Computed values

MgCdScGa₃O₈ [R3m] by MACE-MPA-0 (machine-learned potential) => formation energy -2.29 eV per atom
InAl₂P₃ [P3m1], P = 4 GPa by PBE+D3(BJ) => volume 20.9 Å³ per atom
TlCu₄Se₃ [P4/mmm], under uniaxial strain of -2% in the [001] direction by DFT (PBEsol) => density of states within about 0.2 eV of the Fermi level 0.361 states/eV per atom, energy relative to the unstrained cell 0.935 meV/atom, uniaxial stress, positive in tension -0.700 GPa
Cd₆Se₅Te [P3m1] by DFT (PBE) => formation energy -0.59 eV per atom
Zn6S5Se [P3m1], -1.5% biaxial strain in the (0001) plane by DFT (PBEsol) => lattice constant a 3.762 Å, lattice constant c 18.94 Å, density 4.518 g/cm³, mean distance to the nearest neighbour 2.316 Å, shortest distance from S to its first shell of neighbours 2.301 Å, longest distance from S to its first shell of neighbours 2.319 Å
NiSi2 [Fm-3m], at 6 GPa by PW91 => volume 13.0 Å³ per atom [experiment: NiSi2 (Fm-3m) at ambient pressure: volume 13.17 Å³/atom (diffraction)]
BaSnN₂C₂S₂Cl₂ [Pm], (001) in-plane biaxial strain of -0.8% by HSE06@PBE (remark: doubtful: the step to a band edge, which was taken from another method's bands, may not hold here) => computed smallest direct gap 3.680 eV
beta-magnesium arsenide [P-3m1] by GW (G0W0 from PBE) => computed smallest direct gap 1.641 eV [experiment: Mg3As2 (cubic, Ia-3): band gap 2.6 eV]